First-principles data

According to PBEsol, Cu2GeS3 [P31m] has a formation energy from the elements of -0.28 eV per atom. Experiment gives Cu2GeS3 (Cc) a formation enthalpy of -213.7 kJ/mol (298 K, EMF with Cu4RbCl3I2 solid electrolyte). According to rVV10, C2BiO3 [No. 12] (-2.4% isotropic strain within the (100) plane) has a strain energy of 6.900 meV per atom and a mean in-plane normal stress in the tension-positive convention of -3.345 GPa. At the PET-MAD-S 1.6 (machine-learned potential) level, AuBiTe2 [R-3m] shows a mean atomic volume of 28.7 A^3/atom. At the BEEF-vdW level, CuInSn2O6 [R3] shows a calculated electronic band gap of 0.00 eV. At the PBEsol level, LaAuZn3 [I4mm] shows a formation energy from the elements of -0.44 eV per atom. At the PET-OMat-S (machine-learned potential) level, Al2GaInSb2As2 [No. 8] shows a formation energy from the elements of -0.23 eV per atom. According to r2SCAN, BeCd2SSe2 [No. 156] has a formation energy from the elements of -0.78 eV per atom. At the r2SCAN0 level, RhLuF6 [No. 148] shows a calculated electronic band gap of 5.85 eV. At the r2SCAN+D3(BJ) level, NaSbS3 [No. 36] (remark: doubtful: it relaxed to a cell whose proportions differ from the given one's by over 8%; without LO-TO splitting) shows a highest Γ-point phonon frequency of 382 1/cm. According to TM, Pd2Ti3Zr [No. 38] has a DOS within ~0.4 eV of EF of 0.778 states/eV per atom and a mixing energy relative to Zr2Pd and Ti2Pd in the I4/mmm structure of 28.01 meV per atom. According to HSE06, zinc-blende SnC [No. 216] (remark: doubtful: it includes the strain energy of another functional's geometry) has a mixing energy relative to C and Sn in the Fd-3m structure of 772.1 meV per atom. At the PBEsol level, Tl2La3 [No. 71] shows a mean atomic volume of 31.3 A^3/atom. According to PET-OMat-S (machine-learned potential), YCrF6 [R-3] (-3% biaxial strain in the (0001) plane) has a frequency of the lowest Γ-point optical mode (negative values denote imaginary frequencies) of 56.38 1/cm. At the optB88-vdW level, Cu2Mg2Ba [No. 139] shows a calculated electronic band gap of 0.00 eV. According to MS-PBEl, Mg2YAs2 [P-3m1] has a DOS within ~0.2 eV of EF of 0.322 states/eV per atom. According to HSE06, HfSnSi2O8 [No. 35] has a frequency of the lowest Γ-point optical mode (negative values denote imaginary frequencies) of 97.64 1/cm. At the HSE06 level, ZnHg2Mg2S5 [No. 8] shows a formation energy from the elements of -0.91 eV per atom. According to PET-MAD-S 1.6 (machine-learned potential), TiHf2CN [No. 160] has a frequency of the lowest Γ-point optical mode (negative values denote imaginary frequencies) of 105.0 1/cm. According to HSE06, InScTi2Ag2 [I4mm] has a calculated electronic band gap of 0.00 eV. At the r2SCAN level, PtCoSi4 [No. 123] (under an applied pressure of 9 GPa) shows a bulk resistivity × MFP, c direction of 16.35 10⁻¹⁶ Ω m². According to HSE06, MoN2 [No. 194] (under an applied pressure of 15 GPa) has a calculated electronic band gap of 1.75 eV. According to HSE06, TiZr2S3Se3 [P3m1] has a calculated lowest direct bandgap of 1.027 eV. According to OFR2, ZnCdMgTe2Se [No. 5] has an electron effective mass of 0.13 m₀. According to HSE06, Sc3Cu3SiSe8 [No. 81] (under biaxial strain of -3.6% in the (001) plane, other dimensions fixed) has a calculated electronic band gap of 2.28 eV. According to PBEsol, Cd2Pt4Y3Ca [No. 5] has a frequency of the lowest Γ-point optical mode (negative values denote imaginary frequencies) of 51.76 1/cm. According to r2SCAN+rVV10, PbTa2O6 [P4/mmm] (+2.25% uniaxial strain along [001], other dimensions held) has a strain energy of 7.996 meV per atom and a uniaxial stress (tension positive) of 7.862 GPa. At the rVV10 level, HfMo2O8 [P-3m1] (-2.4% biaxial strain in the (0001) plane) shows a mean atomic volume of 16.3 A^3/atom. At the HSE06 level, BaSrBiSbO6 [R3] shows a mean atomic volume of 15.2 A^3/atom. At the r2SCAN+rVV10 level, NiF3 [No. 221] shows a mean atomic volume of 12.5 A^3/atom. At the PBEsol level, AgAuInBS4 [I-4] shows an electron effective mass of 0.12 m₀. According to HISS, Ag4Br2I3Cl3 [No. 8] has a calculated electronic band gap of 0.00 eV. According to sX-LDA, Zr3Nb [No. 25] (constrained to the HfZr3 lattice) has a calculated electronic band gap of 0.00 eV.